crystal	symmetry	system	lab value	functional	remark	result
CoGe<sub>2</sub>RuSr	I-4m2, no. 119	-	-	HSE06	-	volume 18.3 Å3/atom
ordered Rb<sub>0.5</sub>K<sub>0.5</sub>CaSb	P4mm, no. 99	-	-	PBEsol	-	n<sub>∞</sub> (orientational average) 2.500
ordered RbAl<sub>0.25</sub>Ga<sub>0.75</sub>Si<sub>0.5</sub>Ge<sub>0.5</sub>	Imm2, no. 44	-	-	PBEsol	doubtful: the gap is so narrow that the bands may be crossed or inverted	computed bandgap 0.08 eV
As<sub>3</sub>CsMg<sub>2</sub>Zn<sub>2</sub>	Pmmm, no. 47	-	-	PET-OMAD-S+D3(BJ) (machine-learned potential)	-	enthalpy of formation -0.47 eV per atom
Al<sub>2</sub>O<sub>6</sub>ScY	R-3, no. 148	-	-	PBEsol	-	volume 11.7 Å3/atom
C<sub>3</sub>Si<sub>2</sub>Ti	P3m1, no. 156	at 5 GPa	-	r2SCAN	-	lowest zone-centre optic mode frequency (negative when imaginary) 138.2 1/cm; Tr(κ<sub>L</sub>)/3 at 300 K 143.7 W/mK; phonon thermal conductivity perpendicular to the c-axis at 300 K 180.1 W/mK; c-axis component of the lattice thermal conductivity tensor at 300 K 70.79 W/mK; average κ<sub>L</sub> at 300 K (isotopically pure) 165.4 W/mK
wurtzite AlAs	P63mc	-	AlAs (F-43m): band gap 2.16 eV	RS-DDH	-	computed bandgap 2.32 eV
ordered Li<sub>0.5</sub>Na<sub>0.5</sub>AlS<sub>2</sub>	I-4, no. 82	-	-	DSH	-	computed minimum direct band gap 5.903 eV
ordered YAl<sub>0.5</sub>In<sub>0.5</sub>Br<sub>4</sub>	P-1, no. 2	-	-	DSH	-	computed bandgap 3.27 eV
Br<sub>3</sub>H<sub>2</sub>IIn<sub>2</sub>	P3m1, no. 156	keeping the Sc<sub>2</sub>H<sub>2</sub>IBr<sub>3</sub> lattice	-	rVV10	-	lowest zone-centre optic mode frequency (negative when imaginary) 25.67 1/cm
GeMoO<sub>2</sub>	C2/m, no. 12	-	-	r2SCAN	-	volume 11.8 Å3/atom
Br<sub>5</sub>FPtTl<sub>2</sub>	I4mm, no. 107	-	-	r2SCAN	-	electron band mass 0.58 m_0
Ba<sub>2</sub>CaCl<sub>6</sub>	P-62m, no. 189	keeping the Ba<sub>2</sub>SrCl<sub>6</sub> lattice	-	PBEsol	-	lowest zone-centre optic mode frequency (negative when imaginary) 55.29 1/cm; mean high-frequency relative permittivity 3.444; n<sub>∞</sub> (orientational average) 1.856; extraordinary minus ordinary refractive index -0.030
Ba2MgSb2	Cmc21	-	-	r2SCAN	-	enthalpy of formation -1.17 eV per atom
CNbV	I-42d, no. 122	-	-	PBEsol	without LO-TO splitting	highest Γ-point phonon frequency 713 1/cm
AlSnO3	P-31m	-	-	LAK	-	electron band mass 0.37 m_0
RbKCdO2	I4mm	-	-	PBEsol	-	lowest zone-centre optic mode frequency (negative when imaginary) 64.52 1/cm
AlPd<sub>3</sub>Zn<sub>2</sub>	Cmmm, no. 65	keeping the Cu<sub>3</sub>Zn<sub>2</sub>Al lattice	-	PBEsol	-	lowest zone-centre optic mode frequency (negative when imaginary) 69.76 1/cm
Cu<sub>2</sub>GeHgSe<sub>3</sub>Te	Cm, no. 8	-	-	HISS	-	volume 24.4 Å3/atom
ordered Cd<sub>0.25</sub>Hg<sub>0.75</sub>S<sub>0.25</sub>Te<sub>0.75</sub>	Amm2, no. 38	under biaxial strain of -0.8% in the (001) plane	-	PBEsol	-	lowest zone-centre optic mode frequency (negative when imaginary) 13.25 1/cm
Al<sub>2</sub>BaPt<sub>2</sub>	I4/mmm, no. 139	keeping the BaPt<sub>2</sub>Zn<sub>2</sub> lattice	-	optPBE-vdW	-	N(E) within ~0.2 eV of E<sub>F</sub> 0.528 states/eV per atom
PbCdSn2Te4	P2/m	-0.8% uniaxial strain along [001]	-	BEEF-vdW	without LO-TO splitting	highest Γ-point phonon frequency 109 1/cm
Li<sub>3</sub>PS<sub>4</sub>	P-43m, no. 215	-	-	LAK	-	computed bandgap 3.57 eV
Al<sub>2</sub>CaO<sub>4</sub>	P2<sub>1</sub>/m, no. 11	-	-	r2SCAN	-	shortest O–neighbor distance in the first coordination shell 1.876 angstrom; longest center-to-vertex distance in the O coordination polyhedron 1.993 angstrom
Li₂SiSrTe₄	I4̄2m	(001) plane strained biaxially by +0.8%	-	PBEsol	-	volume 29.1 Å3/atom
HfNb<sub>5</sub>Pd<sub>2</sub>	Immm, no. 71	under biaxial strain of -2% in the (100) plane	-	HSE06	-	N(E) within ~0.2 eV of E<sub>F</sub> 0.750 states/eV per atom; total energy per atom referenced to zero strain 4.061 meV per atom; average in-plane stress (σ<sub>xx</sub> + σ<sub>yy</sub>)/2 (tensile > 0) -2.181 GPa
As<sub>2</sub>Co<sub>2</sub>K	I4/mmm, no. 139	-	-	r2SCAN	-	c-axis resistivity–mean free path product 117.6 10⁻¹⁶ Ω m²
Ca<sub>2</sub>O<sub>7</sub>P<sub>2</sub>	C2/m, no. 12	-	Ca2O7P2 (P41): volume 12.27 Å³/atom (diffraction)	MACE-MPA-0 (machine-learned potential)	-	volume 13.5 Å3/atom
CHf<sub>2</sub>N<sub>3</sub>Nb<sub>2</sub>	P4mm, no. 99	-	-	HSEsol	-	computed bandgap 0.00 eV
TaVNi6	Cmmm	+1% uniaxial strain along [100]	-	r2SCAN	-	N(E) within ~0.2 eV of E<sub>F</sub> 0.524 states/eV per atom; total energy per atom referenced to zero strain 1.045 meV per atom; axial stress under uniaxial loading (tensile positive) 3.051 GPa
NbTa<sub>2</sub>W<sub>5</sub>	P-4m2, no. 115	-	-	r2SCAN	-	ρ(300 K) 4.5 μΩ-cm
CaPt<sub>3</sub>Si<sub>6</sub>Sr<sub>2</sub>	C2/m, no. 12	-	-	r2SCAN	-	enthalpy of formation -0.77 eV per atom